crystal & symmetry & functional & result & measured \\
\hline
Ag$_2$CuPSe$_4$ & Pmn2$_1$ & r2SCAN & total magnetic moment per atom 0.00 μB/atom & - \\
Ti$_6$InSe & Pm$\bar{3}$ & r2SCAN & formation energy per atom -0.29 eV per atom & - \\
SrNb$_2$O$_6$ (strontium metaniobate) & P$\bar{3}$1m & HSE06 & calculated bandgap 5.29 eV & SrNb2O6 (P21/c): band gap = 4.18 eV (powder, UV-vis diffuse reflectance absorption edge) \\
AlN & Fm-3m & HSE06 & total magnetic moment per atom 0.00 μB/atom & - \\
CaYN3 & Cm & r2SCAN & formation energy per atom -1.07 eV per atom & - \\
W2Te3O15 & P2/c & r2SCAN, harmonic & upper-to-lower edge frequency ratio of the lowest phonon band gap (r2SCAN, 1 if no gap) 1.12; ω$_{max}$ (r2SCAN) 1066 cm^-1; lowest Γ-point optical phonon frequency (r2SCAN, negative if imaginary) 14 cm^-1; average vibrational frequency of Te (r2SCAN) 254 cm^-1; average force constant of the Te atoms from the r2SCAN meta-GGA 645 N/m & - \\
ordered GeI$_{0.5}$Cl$_{3.5}$ & R3 & HSE06 & calculated bandgap 3.86 eV & - \\
CsAgMoS$_4$ & I$\bar{4}$ & r2SCAN+rVV10 & formation energy per atom -0.79 eV per atom & - \\